Simulation summary

According to GFN1-xTB (tight binding), tetragonal ordered Ge$_{0.125}$Si$_{0.875}$ (P$\bar{4}$m2, No. 115) (-3% strain applied along the [001] axis) has an E$_{strained}$ − E$_{unstrained}$ of 5.244 meV per atom and a uniaxial tensile stress (negative in compression) of -2.437 GPa.
At the r²SCAN level, orthorhombic lutetium niobate (Cmcm, No. 63) shows a lattice parameter along the a axis of 6.075 Å, a b lattice parameter of 8.924 Å, a c lattice constant of 6.885 Å, a density of 5.906 g cm⁻³ and an average nearest-neighbor distance of 1.900 Å.
According to rVV10+SOC, orthorhombic CsRbLi$_{4}$P$_{2}$ (Pmm2, No. 25) has a bulk modulus K of 22 GPa.
According to GGA-PBEsol, LaScO2 (R-3m) (at 12 GPa) (remark: without LO-TO splitting) has a highest phonon wavenumber at q = 0 (without LO–TO splitting) of 661 cm-1.
At the PET-MAD-S 1.6 (machine-learned potential) level, orthorhombic CdHg$_{4}$STe$_{4}$ (Imm2, No. 44) (constrained to the MgHg$_{4}$STe$_{4}$ lattice) (remark: without LO-TO splitting) shows a highest phonon wavenumber at q = 0 (without LO–TO splitting) of 232 cm-1.
According to GGA-PBEsol, tetragonal Nb$_{4}$Ir$_{4}$Ga$_{2}$BiSb (I$\bar{4}$, No. 82) (remark: doubtful) has an average electron effective mass of 0.24 m₀.
According to HISS, monoclinic Ca$_{3}$La$_{2}$ (C2/m, No. 12) has a calculated bandgap energy of 0.00 eV.
At the optB88-vdW level, tetragonal CuAuCdSiTe$_{4}$ (I$\bar{4}$, No. 82) shows a ΔH$_{f}$ of -0.02 eV per atom.
According to r2SCAN+D3(BJ), HgO (P3221) (+4.5% biaxial strain in the (11-20) plane) has a lattice parameter along the a axis of 3.679 Å, a c lattice constant of 9.155 Å, a density of 10.49 g cm⁻³ and a strain perpendicular to the (11$\bar{2}$0) plane of -3.564 %. Measurements on unstrained HgO (P3121) find a = 3.577, c = 8.681 Å (diffraction). Measurements on unstrained HgO (trigonal, P3121) find a density of 11.14 g/cm³.
According to GGA-PBEsol, Cd3MoN4 (Pmn21) has an average volume per atom of 14.9 Å³/atom.
At the HSE level, low cristobalite (silica) shows a lattice parameter along the a axis of 5.074 Å, a c lattice constant of 7.095 Å, a density of 2.185 g cm⁻³, an average nearest-neighbor distance of 1.608 Å, a shortest O–X distance (X in the first shell) of 1.608 Å and a maximum first-shell bond length around oxygen of 1.609 Å. Measurements on SiO2 (P41212) find a = 4.969, c = 6.926 Å (powder, 303 K, diffraction) and a density of 2.3 g/cm³ (cristobalite, tetragonal).
According to MACE-MPA-0 (machine-learned potential), cubic Lu$_{3}$Zr (Pm$\bar{3}$m, No. 221) has a bulk modulus K of 64 GPa.